At the PBEsol0 level, BaS$_{4}$SrZr (P2$_{1}$/m) shows a computed VBM–CBM gap of 3.95 eV.
According to DD-RSH-CAM, NbO$_{6}$Rb$_{2}$Ta (Imm2) (+2.25% [010]/[100] shear strain) has a computed VBM–CBM gap of 4.78 eV.
At the PBEsol level, Ga4AlP3As2 (Imm2) shows a computed VBM–CBM gap of 1.20 eV.
According to HSE06, NaZr2Cl6 (P-31m) (on the lattice of NaTi2Cl6) has a computed VBM–CBM gap of 0.00 eV.
According to r2SCAN, Co$_{2}$FeNi$_{2}$Pt (Amm2) (Amm2 atomic arrangement with 57% mixed pairs) has a computed VBM–CBM gap of 0.00 eV.
At the HSE06 level, Hf$_{4}$Se (Pm-3m) shows a computed VBM–CBM gap of 0.00 eV.
At the HSE06 level, Pd2AgCu2In (P-6m2) shows a computed VBM–CBM gap of 0.00 eV.
At the HSE06 level, GeSe$_{2}$ (P6$_{3}$/mmc) shows a computed VBM–CBM gap of 0.00 eV. Measurements on GeSe2 (amorphous) find an optical gap of 2.25 eV.
According to r2SCAN, CGe$_{2}$Os$_{2}$Y$_{2}$ (C2/m) has a computed VBM–CBM gap of 0.00 eV.
According to HSE06+D3, C$_{4}$H$_{5}$N$_{3}$O$_{2}$ (P1) (at 6 gigapascals) has a computed VBM–CBM gap of 2.84 eV.
According to mBEEF, Rh$_{3}$W (P6$_{3}$/mmc) has a computed VBM–CBM gap of 0.00 eV.
According to HSE06, MgPt$_{6}$Zn (Fm-3m) (biaxially strained by -1.6% in the (111) plane) has a computed VBM–CBM gap of 0.00 eV.
At the PBEsol level, Cu$_{3}$O$_{2}$PbSe$_{2}$ (Fmm2) shows a computed VBM–CBM gap of 0.00 eV.
At the PBE0@PBE level, B$_{2}$S$_{3}$ (P3$_{1}$21) shows a computed VBM–CBM gap of 3.79 eV. In experiments on B2S3 (phase not stated), the band gap is 3.7 eV.
According to M06-HF, CdS$_{5}$SeZn$_{5}$ (P3m1) has a computed VBM–CBM gap of 7.60 eV.
At the HSE06 level, S$_{5}$Sn$_{6}$ (C2/m) (in the Pb$_{6}$S$_{5}$ lattice) shows a computed VBM–CBM gap of 0.00 eV.
At the HSE06 level, Mn$_{5}$Ni (P-62m) shows a computed VBM–CBM gap of 0.00 eV.
At the HSE06 level, CuNiO$_{2}$ (I4$_{1}$22) ((100) plane strained biaxially by +3%, remaining dimensions unchanged) shows a computed VBM–CBM gap of 0.00 eV. In experiments on CuNiO2 (phase not stated), the band gap is 2.4 eV (sol-gel film, grain size 115 nm).
According to r2SCAN-L, Ag2CuInS4 (I-42m) has a computed VBM–CBM gap of 0.00 eV.
At the HSE06 level, CdGaSSb (R3m) shows a computed VBM–CBM gap of 0.89 eV.
At the HSE06 level, chalcopyrite As$_{2}$CdGe (I-42d) shows a computed VBM–CBM gap of 0.52 eV. In the lab, it shows a band gap of 0.53 eV (0 K).
According to SCAN+rVV10, Si2CP4 (Aea2) (+5.4% shear strain between [010] and [100]) has a computed VBM–CBM gap of 0.15 eV.
At the LDA level, Br$_{2}$IOTa (C2/m) shows a computed VBM–CBM gap of 1.46 eV.
According to rMS-RPBEl, In$_{5}$S$_{4}$Si (I4/m) has a computed VBM–CBM gap of 0.00 eV.
At the HSE06 level, CaBiSbB2O7 (R3) shows a computed VBM–CBM gap of 3.66 eV.
At the HSE06 level, Mo$_{2}$STe$_{3}$ (P3m1) (P3m1 atomic arrangement with 22% mixed pairs) shows a computed VBM–CBM gap of 0.64 eV.
According to HSE06, CHf$_{2}$ (P-3m1) (in the Ta$_{2}$C lattice) has a computed VBM–CBM gap of 0.00 eV.
At the PBEsol level, AuIn$_{2}$ (Fm-3m) ((110) plane strained biaxially by +3%, remaining dimensions unchanged) shows a computed VBM–CBM gap of 0.00 eV. When unstrained AuIn2 (Fm-3m) is measured, the band gap is 0 eV (a metal, no gap).
According to HSE06, Al$_{6}$BN$_{8}$Sc (P3m1) has a computed VBM–CBM gap of 3.92 eV.
At the mBEEF level, CrS$_{2}$Sb$_{3}$Se$_{6}$ (C2/m) shows a computed VBM–CBM gap of 0.00 eV.
At the LDA level, NbO$_{6}$Pb$_{2}$Y (C2/m) shows a computed VBM–CBM gap of 1.85 eV.
According to PBEsol, AlB$_{2}$Fe$_{2}$ MAB phase (biaxially strained by +1.6% in the (001) plane) has a computed VBM–CBM gap of 0.00 eV. Experiment gives unstrained AlB2Fe2 (Cmmm) a band gap of 0 eV (metallic, no gap).